When CuAl2 (I4/mcm) is measured, the volume is 14.96 Å³/atom (diffraction). With PBEsol, we obtain for fluorite-type CuAl₂ a volume of 15.7 Å³ per atom. Calculations on SnIn₃Cu₂Au₂ (space group No. 25) (biaxially strained by +1% in the (001) plane) with PBE yield a volume of 20.5 Å³ per atom. Calculations on CoMgO₂ (space group No. 31) with rigid-ion Morse (force field) yield a volume of 12.0 Å³ per atom. With r2SCAN+D3(BJ)-ATM, we obtain for 1T-HfS₂ (under uniaxial strain of +2% in the [11̄00] direction) a volume of 22.8 Å³ per atom. Calculations on Co₂PF (space group No. 166) (at p = 4 GPa) with LDA yield a volume of 9.6 Å³ per atom. With PBEsol, we obtain for TiHfGe₂ (space group No. 65) (biaxially strained by +0.75% in the (100) plane) a volume of 17.0 Å³ per atom. With r²SCAN, we obtain for RuTaC₂ (space group No. 174) a volume of 11.3 Å³ per atom. With LDA, we obtain for SnGe (space group No. 216) (biaxially strained by -3% in the (001) plane) a volume of 26.3 Å³ per atom. Calculations on FeMoB (space group No. 69) with SevenNet-0 (machine-learned potential) yield a volume of 10.9 Å³ per atom. Measurements on MgS (Fm-3m) at ambient pressure find a volume of 17.61 Å³/atom (diffraction). With PBE, we obtain for MgS (space group No. 186) (at p = 4.5 GPa) a volume of 22.0 Å³ per atom. As measured, InPd2La (P63/mmc) has a volume of 21.84 Å³/atom (293 K, diffraction). With r²SCAN, we obtain for InPd₂La (space group No. 194) a volume of 22.1 Å³ per atom. Calculations on WMo₃Se₈ (space group No. 44) (biaxially strained by +1.2% in the (010) plane) with PBE+D3(BJ) yield a volume of 20.2 Å³ per atom.